Compound	Space group	Case	Method	Remark	Result	measured
Y2Sc4AlN7	Imm2, no. 44	+1% uniaxial strain along [100]	PET-OMAD-S (machine-learned potential)	-	strain energy 1.276 meV atom⁻¹; stress along the uniaxial loading direction (positive for tension) 3.463 GPa	-
Hf4WSi5	R-3m, no. 166	-	GGA-PBE	-	V/N 18.5 Å³/atom	-
rocksalt TlI	-	-	PBEsol0	-	theoretical minimum direct band gap 2.977 eV	TlI (Cmcm): band gap = 2.8 eV
ordered Mg0.75Zn0.25O	Cmmm, no. 65	-2.4% uniaxial strain along [010]	GGA-PBE	doubtful	hole conductivity effective mass (directional harmonic mean) 1.311 m_0	-
Zn3S2Se	P3m1, no. 156	-1.5% biaxial strain in the (0001) plane	PBE+D3(BJ)	-	V/N 20.5 Å³/atom	-
SnSb2Te4	I-4m2, no. 119	-	GGA-PBEsol	-	a-axis lattice constant 6.115 Å; lattice constant c 12.19 Å; ρ 6.356 g/cc; average distance from each atom to its closest neighbor 3.039 Å	SnSb2Te4 (trigonal, R-3m): density = 6.493 g/cm³ (calculated from lattice parameters)
CsCl-type CsAu	-	+1.2% uniaxial strain along [001]	HSE06@PBE	-	theoretical band gap 1.23 eV	unstrained CsAu (Pm-3m): optical gap = 2.5 eV (strong excitonic absorption threshold, weaker absorption at lower energies, optical absorption)
ordered Ta0.2Nb0.8N	P-6m2, no. 187	+1% biaxial strain in the (0001) plane	PET-OMat-S (machine-learned potential)	-	strain energy 4.788 meV atom⁻¹; average in-plane stress (tensile positive) 6.815 GPa	-
In2GaP3	Imm2, no. 44	+1.6% uniaxial strain along [010]	GGA-PBEsol	-	conduction-band effective mass 0.06 m_0	-
ordered CdSe0.5Te0.5	P3m1, no. 156	-1.5% biaxial strain in the (0001) plane	r²SCAN	-	V/N 31.5 Å³/atom	-
InTe	P63/mmc, no. 194	-3.6% biaxial strain in the (0001) plane	PBEsol+D3(BJ)	-	theoretical minimum direct band gap 1.027 eV	InTe (P63/mmc): band gap = 1.8 eV (film, 2 layers, scanning tunnelling spectroscopy)
NbSTe	P-6m2, no. 187	+2.4% shear strain between [1-100] and [0001]	PBE+D3(BJ)	-	DOS within ~0.2 eV of E_F 1.155 states/eV per atom; strain energy 0.487 meV atom⁻¹; shear stress 0.294 GPa	-
full-Heusler MnCo2Si	-	-	PW91	-	DOS within ~0.2 eV of E_F 0.309 states/eV per atom; Fermi-surface average of v_F 5.075 10⁵ m/s; spin polarization ratio near the Fermi energy 99.86 %; largest local spin magnetic moment μ_spin 3.280 μ_B	ordered moment = 3.57 μB (Heusler, for Mn)
Ag2InGaTe4	Ama2, no. 40	-	GGA-PBE	-	a-axis lattice constant 9.145 Å; b-axis length 9.117 Å; lattice constant c 12.91 Å; ρ 5.617 g/cc; average distance from each atom to its closest neighbor 2.728 Å	-
Ga2AlP3	I-4m2, no. 119	-2.4% biaxial strain in the (001) plane, other dimensions held	PET-MAD-S 1.6 (machine-learned potential)	without LO-TO splitting	ω_max(Γ) 471 cm⁻¹	-
ordered Cd0.5Hg0.5S	P-4m2, no. 115	-2% uniaxial strain along [110]	Stillinger-Weber (force field)	without LO-TO splitting	ω_max(Γ) 371 cm⁻¹	-
ordered Ge0.5Si0.5O2	P-421m, no. 113	+1.2% biaxial strain in the (001) plane	GGA-PBEsol	-	lattice strain perpendicular to the (001) planes -0.651 %	-
WN	P63mc, no. 186	+1% biaxial strain in the (0001) plane	r²SCAN	-	DOS within ~0.2 eV of E_F 0.695 states/eV per atom; Fermi-surface average of v_F 3.896 10⁵ m/s; strain energy 3.214 meV atom⁻¹; average in-plane stress (tensile positive) 4.408 GPa	-
Ca3Mg2	P4/mbm, no. 127	-	GGA-PBE	without LO-TO splitting	ω_max(Γ) 213 cm⁻¹	-
Hf2ZrSiO8	Pmm2, no. 25	on the lattice of Hf2ZrTiO8	LDA	-	theoretical minimum direct band gap 1.518 eV	-
ScGaAlN3	P3m1, no. 156	-	GGA-PBEsol	-	theoretical band gap 1.32 eV	-
Sr2TiNbO6	P4/mmm	-	GGA-PBE	-	V/N 12.9 Å³/atom	-
rutile TiO2	-	+1.2% biaxial strain in the (110) plane	GFN1-xTB (tight binding)	-	V/N 9.4 Å³/atom	unstrained TiO2 (P42/mnm): volume = 10.41 Å³/atom (diffraction)
BaMo6S8 Chevrel phase	-	-0.8% biaxial strain in the (0001) plane	PET-OMat-S (machine-learned potential)	-	V/N 19.9 Å³/atom	unstrained BaMo6S8 (R-3): volume = 19.54 Å³/atom (177 K, diffraction)
HfZrTiSiO8	I-4m2, no. 119	+1% biaxial strain in the (110) plane	GW (G0W0@PBE)	-	theoretical band gap 5.76 eV	-
ordered MoSe0.5S1.5	P3m1, no. 156	-0.8% biaxial strain in the (0001) plane	rev-vdW-DF2	-	conduction-band effective mass 0.57 m_0	-
LaTiNO2	I212121, no. 24	-	HSE06	-	theoretical minimum direct band gap 2.296 eV	-
Si2GeSn	Pmm2	+3% uniaxial strain along [001]	GGA-PBEsol	-	a-axis lattice constant 4.018 Å; b-axis length 4.043 Å; lattice constant c 5.957 Å; ρ 4.247 g/cc; average distance from each atom to its closest neighbor 2.457 Å; shortest Sn nearest-neighbour distance 2.578 Å	-
ordered AlP0.6Sb0.4	R3m, no. 160	-	WC	-	V/N 24.1 Å³/atom	-
MgGeN2	P21/c	-2% biaxial strain in the (010) plane	GGA-PBE	-	hole conductivity effective mass (directional harmonic mean) 0.813 m_0; strain energy 5.583 meV atom⁻¹; average in-plane stress (tensile positive) -3.363 GPa	-
ScPb2TaO6	Pmm2	-1% uniaxial strain along [001]	GGA-PBE	-	V/N 14.1 Å³/atom	-
MnPdGe	P-62m	on the lattice of TiPdGe	GGA-PBEsol	-	DOS within ~0.2 eV of E_F 0.471 states/eV per atom; spin polarization ratio near the Fermi energy -40.56 %; largest local spin magnetic moment μ_spin 3.494 μ_B	-